First-principles data

compound; space group; system; method; remark; theoretical band gap E_g [eV]; experiment
orthorhombic Ba₂WO₅; Pnma; -; DFT-HSE06; -; 4.31; band gap = 3.9 eV (powder, UV-vis diffuse reflectance)
orthorhombic HfZrNi₂Au; Cmmm; -; DFT-HSE06; -; 0.00; -
MgCo2F6; P-31m; -; mTASK; -; 2.57; -
tetragonal Ti₈Ni₃Ag; P4/mmm; -; DFT (LDA); -; 0.00; -
hexagonal Zn₃Ge; P6₃/mmc; using the Cu₃Ge cell parameters; DFT-PBEsol; -; 0.00; -
CSe2; P42/mnm; at 1 GPa; SOGGA; -; 1.98; -
rhombohedral VSb₃S₈; R3̄m; using the VSb₃Se₈ cell parameters; vdW-DF2; -; 0.00; -
rhombohedral In₃GaTeSe₃; R3m; uniaxial strain ∥ [112̄0]: -2.4%; HSE06+D3; -; 0.82; -
orthorhombic Si₂CN₄; Aea2; uniaxial strain ∥ [010]: -1%; WC; -; 4.23; -
P2-NaCoO₂; -; -; DFT-PBEsol; doubtful; 0.77; -
triclinic Cs₂SnPbSe₆; P1; +2% biaxial strain parallel to (001); DFT-PBEsol; -; 0.34; -
orthorhombic Fe₃B; Pnma; +2% biaxial strain parallel to (010); TM; -; 0.00; -